rhombohedral Pt4Ru (space group R-3m) by DFT (r2SCAN) => shear modulus 70 GPa, Young's modulus 195 GPa
orthorhombic Zn3Cd2Ca (space group Cmmm) by DFT (r2SCAN) => magnetic moment 0.00 μB/atom
cubic PdFe3 (210) (space group Fm-3m) by DFT (r2SCAN) => surface energy 2.18 J/m2
monoclinic Li2ZrO3 (space group C2/c) by hybrid DFT (HSE06) => calculated least direct gap 5.52 eV, calculated band gap with spin-orbit coupling 5.52 eV [measured: smallest direct gap 5.5 eV (powder, UV-vis diffuse reflectance)]